DFT results

With G0W0@r2SCAN, before the exciton, we obtain for Cs4SnCl6 (space group #167) a calculated QP gap Eg (G₀W₀, no e–h interaction) of 5.94 eV.
Calculations on Rb7Mn2F11 (space group #139) with r2SCAN+U yield a cell volume per atom of 19.4 Å³ per atom.
With r2SCAN+D4, we obtain for BPH3F5 (space group #11) a calculated density of 2.18 g/cc.
Calculations on Ba4Sr2Ta2O11 (space group #8) with r2SCAN meta-GGA yield a calculated density of 6.40 g/cc and a cohesive energy (E_coh) of 6.27 eV atom⁻¹.
Calculations on FeCo3AlSi (space group P3m1) with r2SCAN meta-GGA yield a calculated density of 7.22 g/cc, an energy relative to the most stable decomposition products of 9 meV atom⁻¹, a cohesive energy (E_coh) of 4.97 eV atom⁻¹ and an electronic DOS g(EF) of 0.20 per eV per atom.
With r2SCAN+U, we obtain for ferrous oxide (space group #15) (gap: HSE06, wavelength: 589, thickness: 500) a calculated EP at the smallest direct gap of 0.00 eV.
With r2SCAN+rVV10, we obtain for cesium nickel tribromide (space group #194) a calculated density of 5.01 g/cc and a cohesive energy (E_coh) of 3.28 eV atom⁻¹.
With DFT (PBE), we obtain for PbAuF8 (space group #12) a heat of formation of -1.32 eV atom⁻¹.
With r2SCAN+U, we obtain for Ni3Fe2GeO8 (space group R3m) a calculated min. direct gap of 2.51 eV.
With r2SCAN meta-GGA, we obtain for lambda-tantalum(V) oxide a magnetic moment of 0.00 μ_B/atom.
With r2SCAN meta-GGA, we obtain for Pd5Tl (space group #189) a K0 of 161 GPa.
With r2SCAN meta-GGA, we obtain for AcBeGa (space group #194) a cell volume per atom of 23.9 Å³ per atom.
With r2SCAN meta-GGA, we obtain for Mn3CrS4 (space group C2/c) a magnetic moment of 0.00 μ_B/atom.
Calculations on dimanganese trioxide (space group #43) with r2SCAN+U+rVV10 yield a cell volume per atom of 10.0 Å³ per atom. When Mn2O3 (Ia-3) is measured, the volume is 10.45 Å³/atom (diffraction).
Calculations on Ba3FeO5 (space group Cm) with r2SCAN+U (remark: the magnetic order is undecided) yield a magnetic moment of 0.44 μ_B/atom.
Calculations on cubic spinel copper(II) chromite with DFT (PBE) yield a heat of formation of -1.60 eV atom⁻¹. In experiments on CuCr2O4 (tetragonal, I41/amd), the formation enthalpy is -1293.3 kJ/mol (298 K).
With r2SCAN+rVV10, we obtain for Zr2TiI6 (space group #164) a heat of formation of -0.98 eV atom⁻¹.
With DFT (PBE), we obtain for CeIrPt2Si2 (space group Cmmm) a cell volume per atom of 17.3 Å³ per atom.
With DFT (PBE), we obtain for V3BC2 (space group #63) a heat of formation of -0.58 eV atom⁻¹.
With r2SCAN meta-GGA, we obtain for CaMn(CO3)2 (space group R-3) a magnetic moment of 0.00 μ_B/atom.
With r2SCAN+U+rVV10, we obtain for Sr2Co2O5 (space group Pnma) a calculated density of 5.31 g/cc, an energy relative to the most stable decomposition products of 36 meV atom⁻¹ and an electronic DOS g(EF) of 0.31 per eV per atom.
With r2SCAN meta-GGA, we obtain for GdNi3B2 (space group #191) a magnetic moment of 1.30 μ_B/atom.
Calculations on Li5MnO3 (space group #12) with DFT (PBE) yield a highest magnetic moment on any atom of 2.63 μB, a saturation magnetic polarisation Js of 0.00 T, an absolute spin polarisation at the Fermi level of 0.0 % and an energy of the lowest non-ferromagnetic order relative to the ferromagnetic state of -179 meV per magnetic atom.
Calculations on HgCdSe2 (space group #33) with r2SCAN+rVV10 yield a calculated density of 6.81 g/cc, an energy relative to the most stable decomposition products of 19 meV atom⁻¹ and a cohesive energy (E_coh) of 2.34 eV atom⁻¹.
With HSE06 hybrid DFT, we obtain for K2Ba2OTe2 (space group I4/mmm) a cell volume per atom of 36.3 Å³ per atom.
With DFT (PBE), we obtain for tellurium (space group #139) a calculated bandgap of 0.00 eV. In experiments on Te (P3121), the band gap is 0.33 eV.
Calculations on Mn2TaAs2F3 (space group #5) with PBE0 yield a calculated bandgap of 2.21 eV.
Calculations on K2CoVF6 (space group Fm-3m) with r2SCAN+U yield a calculated density of 3.64 g/cc and an energy relative to the most stable decomposition products of 40 meV atom⁻¹.
Calculations on Eu2VO4 (space group #139) with r2SCAN+rVV10 yield a modulus of elasticity in shear of 80 GPa and a tensile modulus of 209 GPa.
With r2SCAN meta-GGA, we obtain for MnCoSi (space group P-62m) an energy relative to the most stable decomposition products of 24 meV atom⁻¹ and an electronic DOS g(EF) of 0.48 per eV per atom.
Calculations on (N2H4)(Se2Br2)2 (space group #2) with r2SCAN+D4 yield a magnetic moment of 0.00 μ_B/atom.
Calculations on ZrMnNi2 (space group #225) with r2SCAN meta-GGA yield a cell volume per atom of 14.4 Å³ per atom.